First-principles data

| Formula | Space group | System | Functional | Remark | Computed band gap [eV] | observed |
|---|---|---|---|---|---|---|
| ordered Sc₀.₇₅Al₀.₂₅N | R3̄m, No. 166 | -2% [112̄0] uniaxial strain | DFT-PBEsol | doubtful: the gap is so narrow that the bands may be crossed or inverted | 0.11 | - |
| Bi₂InSbSe₆ | R3m, No. 160 | - | r²SCAN+rVV10 | - | 0.46 | - |
| Mo₃S₈Zr | Pmm2, No. 25 | (010) plane strained biaxially by +2.4% | PBE+D3(BJ) | - | 0.00 | - |
| zirconium silicon sulfide (ZrSiS) | P4/nmm, No. 129 | - | hybrid DFT (HSE06) | - | 0.00 | band gap = 0 eV (tetragonal layered, metallic, no gap) |
| MnP-type iron arsenide | Pnma, No. 62 | (010) plane strained biaxially by +1.2% | DFT-PBE | - | 0.00 | unstrained FeAs (Pnma): band gap = 0 eV (metallic, no gap) |
| MgHf2O5 | Cmcm | -0.8% uniaxial strain along [010] | LAK | - | 5.55 | - |
| Al₂LaLuO₆ | Fm3̄m, No. 225 | - | PBE0@PBE | - | 5.71 | - |
| cubic perovskite lead metastannate | - | - | HSEsol | - | 3.01 | PbSnO3 (Fd-3m): band gap = 2.8 eV (powder, UV-vis diffuse reflectance) |
| ordered In₀.₇₅Al₀.₂₅Sb | Pmm2, No. 25 | (100) plane strained biaxially by -1.5% | DFT-PBEsol | - | 0.17 | - |
| Li6CdCl8 | Fm-3m | - | PBE0@PBE | - | 6.44 | - |
| Ge₄Si₅Sn₃ | P3m1, No. 156 | - | hybrid DFT (HSE06) | - | 0.00 | - |
| ordered CuTe₀.₅Se₀.₅ | P6̄m2, No. 187 | -3% (0001) biaxial strain, out-of-plane dimension fixed | RPBE+D3 | - | 0.00 | - |